Calculated properties

Formula & Symmetry & System & Method & Cell volume per atom [Å3/atom] & experimental value \\
\hline
ThAu2Zn2 & I4/mmm & - & GGA-PBEsol & 19.8 & - \\
LiSc$_{4}$Ru$_{2}$Al & P4/mmm, no. 123 & - & r²SCAN & 18.2 & - \\
YZr2 & P6/mmm & - & r²SCAN & 25.7 & - \\
LaYAc$_{2}$Sb$_{2}$ & P$\bar{4}$m2, no. 115 & - & GGA-PBEsol & 33.2 & - \\
SrPdH & P4/mmm, no. 123 & - & r²SCAN & 17.7 & - \\
Mg$_{9}$NiCu$_{8}$Sn$_{9}$ & I$\bar{4}$m2, no. 119 & spin-unpolarized & r²SCAN & 19.6 & - \\
PtGeTe & Pca21 & - & r2SCAN+rVV10 & 20.6 & - \\
BaHgCl2F & I4/mmm & - & r2SCAN+rVV10 & 24.2 & - \\
KGa$_{2}$Al$_{2}$ & I4/mmm, no. 139 & - & r²SCAN & 21.2 & - \\
Na$_{3}$Li$_{2}$Bi$_{4}$ & I4/mmm, no. 139 & - & GGA-PBE & 26.5 & - \\
MgCd2MoO6 & R3 & - & r²SCAN & 12.1 & - \\
HfZrO$_{2}$Se$_{2}$ & R3, no. 146 & - & r²SCAN & 16.5 & - \\
RaAc$_{2}$Sn$_{2}$GeO$_{10}$ & P4/mmm, no. 123 & - & HSE & 14.6 & - \\
Na2Ca2Ta3O10 & I4/mmm & - & r2SCAN+rVV10 & 12.9 & volume 12.73 Å³/atom (diffraction) \\
Rb$_{3}$LuGe$_{3}$O$_{9}$ & C2, no. 5 & - & r²SCAN & 18.0 & - \\
TlGeBr$_{2}$Cl & Cm, no. 8 & - & r2SCAN+rVV10 & 32.3 & - \\
LaScBe$_{4}$C$_{4}$ & P4/mmm, no. 123 & - & r²SCAN & 9.4 & - \\
tungsten oxytribromide & P4$_{2}$/mnm, no. 136 & - & r²SCAN & 26.5 & - \\
NaAsS$_{2}$ & Cc, no. 9 & - & r2SCAN+rVV10 & 23.0 & NaAsS2 (P21/c): volume 23.00 Å³/atom (diffraction) \\
AcRh$_{3}$Ga$_{2}$ & P6/mmm, no. 191 & - & r2SCAN+rVV10 & 17.8 & - \\
ThAuSn & P6$_{3}$/mmc, no. 194 & - & r²SCAN & 25.3 & - \\
KTi₂TaS₆ & #162 & - & r2SCAN+rVV10 & 23.7 & - \\
Rb$_{4}$Sb$_{2}$O$_{5}$ & C2/m, no. 12 & - & r²SCAN & 23.9 & - \\
ScTcRu$_{2}$ & Fm$\bar{3}$m, no. 225 & - & r²SCAN & 15.2 & - \\